DFT results

[DFT-LDA] ZnGeP2 (I-42d), on the lattice of ZnGeAs2 (remark: without LO-TO splitting): ω_max(Γ) = 330 1/cm [measured: unstrained ZnGeP2 (I-42d): highest zone-centre phonon = 399 cm⁻¹ (optical phonon spectroscopy)]
[GGA-PBEsol] Sc2InN3 (Immm), -1.6% biaxial strain in the (010) plane (remark: without LO-TO splitting): ω_max(Γ) = 583 1/cm
[HSE] Mg₃Zn₂HgS₆ (P3m1, no. 156) (remark: without LO-TO splitting): ω_max(Γ) = 409 1/cm
[PET-OMAD-S (machine-learned potential)] Ag₂GeS₃ (Cc, no. 9), -0.5% equibiaxial strain in (010) (remark: without LO-TO splitting): ω_max(Γ) = 402 1/cm